DFT results

Within GFN1-xTB (tight binding), Sn7Ge3Si2 (P3m1) (-2.4% [1-100] uniaxial strain) is found to have a V/N of 28.9 Å^3/atom.
Experiment gives MgCu2 (Fd-3m) a band gap of 0 eV (a metal, no gap). MgCu2 (I4/mmm) was studied in PW91, where its calculated Eg equals 0.00 eV.
Within SevenNet-l3i5 (machine-learned potential), LaNiAl2 (Cmmm) (+1.5% (001) biaxial strain, out-of-plane dimension fixed) is found to have a strain energy of 5.112 meV/atom and an average in-plane stress (tensile positive) of 2.611 GPa.
PtPd2 (I4/mmm) (uniaxial ε_[100] = +2%, ε⊥ = 0) was studied in SevenNet-0 (machine-learned potential), where its strain energy equals 5.104 meV/atom and its uniaxial tensile stress (negative in compression) equals 5.010 GPa.